Simulation summary

Q: What does r²SCAN+rVV10 give for tetragonal CaNi2GeSi [P4/nmm, #129]?
A: The volume is 15 Å^3/atom.

Task: estimate the r2SCAN result for Cu3AsS4 [I-42m] (at 6 GPa).
Answer: volume 17 Å^3/atom
Experiment gives Cu3AsS4 (Pmn21) at ambient pressure a volume of 18.27 Å³/atom (diffraction).

Task: estimate the PBEsol result for tetragonal Co2B [I4/mcm, #140] (spins ferromagnetic).
Answer: volume 8 Å^3/atom
Experiment gives Co2B (I4/mcm) a volume of 8.85 Å³/atom (diffraction).

Task: estimate the r2SCAN result for tetragonal Ba4In [I4/m, #87].
Answer: volume 55 Å^3/atom

Q: What does rVV10 give for rhombohedral FeBr3 [R-3, #148] (at 0.5 GPa)?
A: The volume is 26 Å^3/atom.

Task: estimate the SevenNet-l3i5 (machine-learned potential) result for RuRh2Al3 [P-3m1].
Answer: volume 14 Å^3/atom

Task: estimate the PET-OMAD-S (machine-learned potential) result for monoclinic Nb4CoPt3Al4 [Pm, #6] (-2.4% uniaxial strain along [010]).
Answer: volume 15 Å^3/atom

Task: estimate the WC result for trigonal SnTe2 [P-3m1, #164].
Answer: volume 30 Å^3/atom

Task: estimate the PET-OMAD-S+D3(BJ) (machine-learned potential) result for monoclinic TiZr2S5Se [Cm, #8].
Answer: volume 20 Å^3/atom

Q: What does PBEsol give for tetragonal Mg2Cu [P4/mmm, #123]?
A: The volume is 20 Å^3/atom.
When Mg2Cu (Fddd) is measured, the volume is 18.22 Å³/atom (diffraction).

Q: What does r²SCAN+D3(BJ) give for tetragonal CO2 [P42/mnm, #136] (started as P41212) (remark: doubtful: two programs disagree under rVV10)?
A: The volume is 14 Å^3/atom.
In the lab, CO2 (Pa-3) shows a volume of 14.82 Å³/atom (150 K, diffraction).

Q: What does PBEsol give for tetragonal V3Nb5 [P4/mmm, #123]?
A: The volume is 16 Å^3/atom.

Task: estimate the r²SCAN+D3(BJ) result for trigonal Hf2NbTe6 [P-31c, #163].
Answer: volume 29 Å^3/atom

Task: estimate the PET-MAD-S 1.6 (machine-learned potential) result for monoclinic Lu2NbVO8 [C2, #5] (remark: doubtful).
Answer: volume 12 Å^3/atom

Task: estimate the PBEsol+D3(BJ) result for cubic Na9PTe3 [Pm-3m, #221].
Answer: volume 27 Å^3/atom

Task: estimate the PET-OMat-S (machine-learned potential) result for monoclinic HfTaNbWC4 [Cm, #8] (-1% uniaxial strain along [001]).
Answer: volume 11 Å^3/atom

Task: estimate the HSE06 result for orthorhombic Pt3Cu2Al [Cmmm, #65].
Answer: volume 14 Å^3/atom

Task: estimate the r2SCAN result for tetragonal BaAgZn6 [P4/mmm, #123].
Answer: volume 21 Å^3/atom

Q: What does HISS give for Pd3S [Cmcm] (-3% uniaxial strain along [100])?
A: The volume is 16 Å^3/atom.

Task: estimate the HSE06 result for orthorhombic Sc2GaSb [Cmcm, #63] (-1.2% uniaxial strain along [001]).
Answer: volume 23 Å^3/atom

Task: estimate the r2SCAN result for InAl5As5Sb [Cm] (+1.6% uniaxial strain along [010]).
Answer: volume 25 Å^3/atom

Q: What does MACE-MPA-0 (machine-learned potential) give for orthorhombic Zr2TiNi4Si4 [Imm2, #44]?
A: The volume is 14 Å^3/atom.

Q: What does PBEsol give for monoclinic Ti4Se3S [C2, #5]?
A: The volume is 16 Å^3/atom.

Q: What does r2SCAN give for orthorhombic GaAl3P2Sb2 [Amm2, #38] (-3% uniaxial strain along [001])?
A: The volume is 24 Å^3/atom.